Calculated properties

According to DFT (r2SCAN), LiCaMgAlS4 (space group Pc, #7) has an electronic permittivity by r2SCAN of 3.84. According to DFT (r2SCAN), RhSiSe (space group P2_1/c, #14) has an electronic permittivity by r2SCAN of 17.55. At the DFT (r2SCAN) level, La4Sc3AlO12 (space group P-1) shows an electronic permittivity by r2SCAN of 4.58. According to DFT (r2SCAN), AlSi2P (space group R3m, #160) has an electronic permittivity by r2SCAN of 9.69. According to DFT (r2SCAN), YVO4 (yttrium vanadate) (space group I4_1/amd, #141) has an electronic permittivity by r2SCAN of 3.96. According to DFT (r2SCAN), ZnAl2SnN4 (zinc aluminum tin nitride) (space group I-42m, #121) has an electronic permittivity by r2SCAN of 5.33. According to DFT (r2SCAN), Li2HgTe2 (lithium mercury telluride) (space group Fdd2, #43) has an electronic permittivity by r2SCAN of 7.32. At the DFT (r2SCAN) level, AlC2P (space group Pmc21) shows an electronic permittivity by r2SCAN of 6.78. According to DFT (r2SCAN), B2O3 (diboron trioxide) (space group Cc, #9) has an electronic permittivity by r2SCAN of 3.02. At the DFT (r2SCAN) level, Rb2SnTe4 (rubidium tin telluride) (space group P2_1/m, #11) shows an electronic permittivity by r2SCAN of 7.19. According to DFT (r2SCAN), SrSnV2WO11 (space group Cc, #9) has an electronic permittivity by r2SCAN of 3.86. At the DFT (r2SCAN) level, dolomite calcium magnesium dicarbonate (space group R-3, #148) shows an electronic permittivity by r2SCAN of 2.66. According to DFT (r2SCAN), Cs2SnP2 (cesium tin phosphide) (space group Ibam, #72) has an electronic permittivity by r2SCAN of 5.26. According to DFT (r2SCAN), AlBN2 (space group P2, #3) has an electronic permittivity by r2SCAN of 4.26. At the DFT (r2SCAN) level, monoclinic GaAlO3 (space group C2/m) shows an electronic permittivity by r2SCAN of 3.34. According to DFT (r2SCAN), AlSbSe (space group Pm, #6) has an electronic permittivity by r2SCAN of 6.99. According to DFT (r2SCAN), InAlSe3 (indium aluminum selenide) (space group Cm, #8) has an electronic permittivity by r2SCAN of 6.19. According to DFT (r2SCAN), BiV3O9 (bismuth vanadium oxide) (space group C222_1, #20) has an electronic permittivity by r2SCAN of 4.41. According to DFT (r2SCAN), Cs2TeSeS (space group Cc, #9) has an electronic permittivity by r2SCAN of 5.22. According to DFT (r2SCAN), Rb2TaNbO6 (space group I4mm) has an electronic permittivity by r2SCAN of 4.77. According to DFT (r2SCAN), KSi3As3 (space group Cmc2_1, #36) has an electronic permittivity by r2SCAN of 7.39. At the DFT (r2SCAN) level, wurtzite beryllium monosulfide (space group P6_3mc, #186) shows an electronic permittivity by r2SCAN of 4.94. According to DFT (r2SCAN), Y4Zr3O12 (space group P-1) has an electronic permittivity by r2SCAN of 4.21. Experiment gives YAlO3 (Pnma) an electronic permittivity of 3.677 (orthorhombic distorted perovskite (Pbnm), single crystal, along a, 300 K, spectroscopic ellipsometry). According to DFT (r2SCAN), orthorhombic yttrium monoaluminate has an electronic permittivity by r2SCAN of 3.84.